{"compound": "MnScTiO5", "space_group": "P21", "method": "r2SCAN+U", "volume [Å3/atom]": 10.9}
{"compound": "Mn5CoP5", "space_group": "Cmc2_1", "method": "r2SCAN+rVV10", "volume [Å3/atom]": 13.4}
{"compound": "Ru2AgP3", "space_group": "Pm", "method": "r2SCAN+rVV10", "volume [Å3/atom]": 14.7}
{"compound": "CaY2Ag2O5", "space_group": "Pmmn", "method": "r²SCAN", "volume [Å3/atom]": 14.7}
{"compound": "PrCo2Al8", "space_group": "Pbam", "method": "r²SCAN", "volume [Å3/atom]": 16.1}
{"compound": "Ti3Mo2C3N2", "space_group": "P6_3/mmc", "method": "r²SCAN", "volume [Å3/atom]": 9.9}
{"compound": "Ta2Mn3Co", "space_group": "R-3m", "method": "r²SCAN", "volume [Å3/atom]": 13.7}
{"compound": "Cu4SiO6", "space_group": "I-42d", "method": "r2SCAN+U", "volume [Å3/atom]": 10.9}
{"compound": "TcCCl7", "space_group": "P-1", "method": "r2SCAN+rVV10", "volume [Å3/atom]": 23.4}
{"compound": "Mg7MnV2O10", "space_group": "C2/m", "method": "r2SCAN+U", "volume [Å3/atom]": 9.6}
{"compound": "ScIrSbTe5", "space_group": "C2/m", "method": "r2SCAN+rVV10", "volume [Å3/atom]": 28.3}
{"compound": "tantalum pentoxide", "space_group": "C2/m", "method": "r²SCAN", "volume [Å3/atom]": 13.8, "measured": "Ta2O5 (Pmmm): volume = 12.73 Å³/atom (diffraction)"}